Computed values

Within optB88-vdW, GaAlAsSb [P3m1] is found to have a shear modulus (VRH average) of 33.31 GPa, a Hill-averaged Young's modulus of 82.81 GPa, a single-crystal elastic constant C11 of 103.6 GPa, a single-crystal elastic constant C12 of 34.09 GPa, a single-crystal elastic constant C13 of 22.25 GPa and a single-crystal elastic constant C33 of 119.1 GPa. Within SevenNet-0 (machine-learned potential), ZrTaCSi [R3m] is found to have a single-crystal elastic constant C44 of 88.05 GPa, a Poisson's ratio (Hill) of 0.323, a speed of sound (longitudinal, polycrystalline) of 5.474 km s⁻¹, a transverse acoustic velocity v$_T$ in polycrystalline form of 2.799 km s⁻¹ and a θ$_D$^el of 377.6 K. Within GGA-PBE, Sc2O2Te [I4/mmm] is found to have a shear modulus (VRH average) of 41.72 GPa, a Hill-averaged Young's modulus of 108.3 GPa, a single-crystal elastic constant C11 of 208.4 GPa, a single-crystal elastic constant C12 of 56.74 GPa, a single-crystal elastic constant C13 of 38.14 GPa and a single-crystal elastic constant C33 of 141.3 GPa. wurtzite InAs [P63mc] (+1% uniaxial strain along [1-100]) was studied in GFN1-xTB (tight binding), where its frequency of the lowest Γ-point optical mode (negative values denote imaginary frequencies) equals 14.54 cm-1. Pb$_2$SnTiO$_6$ [Fm$\bar{3}$m] ((001) plane strained biaxially by -2.25%, remaining dimensions unchanged) was studied in GGA-PBEsol, where its electron effective mass m* equals 0.26 m_0. Within PET-OMAD-S (machine-learned potential), wurtzite InP [P63mc] is found to have a frequency of the lowest Γ-point optical mode (negative values denote imaginary frequencies) of 52.05 cm-1. Within GGA-PBEsol, Li$_2$CoMn$_3$O$_8$ [R3m] ((0001) plane strained biaxially by -1%) is found to have a largest on-site spin moment of 2.347 μB, a strain energy E$_s$ of 2.014 meV per atom and an average in-plane normal stress (+ tensile, − compressive) of -3.302 GPa. Zn3Se2S [Imm2] was studied in DFT-LDA, where its cell volume per atom equals 21 Å³ per atom. Within PW91, SbBN$_2$ [R3m] is found to have a D(E) averaged from about 0.2 eV below to about 0.2 eV above E$_F$ of 0.236 states/eV per atom and a mean Fermi speed of 4.834 10⁵ m/s. YGa$_2$N$_3$ [Cmcm] was studied in MACE-MPA-0 (machine-learned potential), where its E$_f$ equals -0.5 eV per atom. Within MACE-MPA-0 (machine-learned potential), Si2CO6 [C2] is found to have a cell volume per atom of 11 Å³ per atom. Mg$_3$SSe$_2$ [P3m1] was studied in optB88-vdW, where its theoretical band gap E$_g$ equals 2.6 eV. Within r²SCAN, Ta$_2$Nb$_4$AsP$_5$ [Imm2] (ε = +3% along [001], all other strain components zero) is found to have a mean distance to the closest neighbouring atom of 2.565 Å, a minimum distance from Ta to its nearest neighbors of 2.547 Å and a maximum first-shell bond length around tantalum of 2.611 Å. InTe [C2/m] ((001) plane strained biaxially by -3%) was studied in PBE+D3(BJ), where its cell volume per atom equals 31 Å³ per atom. In experiments on unstrained InTe (Fm-3m), the volume is 29.22 Å³/atom (diffraction). Sr$_2$In$_2$SnPb [P3m1] (using the Sr$_2$In$_2$GaPb cell parameters) was studied in optB88-vdW, where its D(E) averaged from about 0.2 eV below to about 0.2 eV above E$_F$ equals 0.310 states/eV per atom. Within GGA-PBE, FeRhAsBi [P3m1] (remark: not the ground state) is found to have a ρ of 9.962 g/cm^3, a mean distance to the closest neighbouring atom of 2.553 Å, a cell length a of 3.942 Å, a lattice constant c of 5.483 Å and a mean Fe-site bond distance (CN = 7) of 2.609 Å.